First-principles data

RbAuC2 in P42/mmc | optB88-vdW | volume: 26.6 Å³/atom
Pt₂Ni₂CuRu₃ in Fmmm, orthorhombic | r2SCAN | volume: 13.1 Å³/atom
Sr₂Ag₂PAs in P6̄m2, hexagonal, pressure: 2 GPa | PBEsol | volume: 22.5 Å³/atom
Ba₃SrNb₂O₉ in P3̄m1, trigonal | SevenNet-0 (machine-learned potential) | volume: 16.4 Å³/atom [expt.: Ba3SrNb2O9 (P63/mmc): volume 16.33 Å³/atom (diffraction)]
HfCu₄Ga in F4̄3m, cubic | MS-B86bl | volume: 13.5 Å³/atom
emplectite CuBiS₂, pressure: 3 GPa | PBEsol | volume: 20.3 Å³/atom [expt.: CuBiS2 (Pnma) at ambient pressure: volume 21.81 Å³/atom (diffraction)]
In₅P₂As₃ in Cm, monoclinic, pressure: 6 GPa | r2SCAN | volume: 25.2 Å³/atom
Ba₂SeH₂ in I4/mmm, tetragonal | HSE06 | volume: 24.2 Å³/atom
KLi2BP2 in I4/mmm | r2SCAN | volume: 20.4 Å³/atom
gallium(III) phosphate (GaPO₄) in I4̄, tetragonal, +0.5% [110] uniaxial strain | PBEsol | volume: 15.0 Å³/atom [expt.: unstrained GaPO4 (P3121): volume 12.74 Å³/atom (293 K, diffraction)]
MgCdZn₂Se₄ in I4̄2m, tetragonal | r2SCAN | volume: 25.0 Å³/atom
titanium monosulphide (TiS) in P6₃/mmc, hexagonal, -1.2% [11̄00] uniaxial strain | vdW-DF2 | volume: 16.2 Å³/atom [expt.: unstrained TiS (P63/mmc): volume 15.18 Å³/atom (diffraction)]
VW in Fd3̄m, cubic | LDA | volume: 14.0 Å³/atom
Zr₂W₃Al in R3̄m, rhombohedral | r2SCAN+SOC | volume: 18.1 Å³/atom
Rh₅Sn in Cmmm, orthorhombic | r2SCAN | volume: 14.6 Å³/atom
CdNbPd2 in P4/mmm | r2SCAN | volume: 16.5 Å³/atom
Zn₃SSe₂ in I4̄m2, tetragonal, +2.4% (001) biaxial strain | Stillinger-Weber (force field) | volume: 22.4 Å³/atom
LiInSSe in I2₁2₁2₁, orthorhombic | optB88-vdW | volume: 24.9 Å³/atom
CaSrF2 in C2/m | r2SCAN+SOC | volume: 22.3 Å³/atom
B2Si3GeP2 in C2 | PBEsol | volume: 15.5 Å³/atom
α-trisilicon tetranitride in P31c, trigonal | r2SCAN | volume: 10.4 Å³/atom [expt.: volume 10.49 Å³/atom (diffraction)]
CdSc₂O₄ in Fd3̄m, cubic | r2SCAN | volume: 13.0 Å³/atom
Cd3ZnTe4 in Amm2, -1.5% uniaxial strain along [100] | r2SCAN+rVV10+SOC | volume: 32.7 Å³/atom
CdIn₂SiO₆ in R3, rhombohedral, +1.5% (0001) biaxial strain | r2SCAN | volume: 11.6 Å³/atom
Al₄BNP₄ in R3m, rhombohedral | HSE06 | volume: 16.5 Å³/atom
PtNiGeSi in Pmn2₁, orthorhombic | OFR2 | volume: 14.2 Å³/atom
Sn3S2Se4 in P-3m1, +1.5% biaxial strain in the (0001) plane | r2SCAN+rVV10 | volume: 25.6 Å³/atom
Zr₂Ti₂GeSi in P4mm, tetragonal, +1% (001) biaxial strain | HSE06 | volume: 18.0 Å³/atom
chalcopyrite magnesium silicon arsenide in I4̄2d, tetragonal | PBEsol | volume: 23.4 Å³/atom
Rb₆Au₄BrCl in I4/mmm, tetragonal | BEEF-vdW | volume: 38.3 Å³/atom
ScAuO₂ in R3̄m, rhombohedral, +2% (0001) biaxial strain | AM05 | volume: 14.1 Å³/atom
BaK₂SnS₂Se₂ in C2, monoclinic | PET-OMAD-S (machine-learned potential) | volume: 33.1 Å³/atom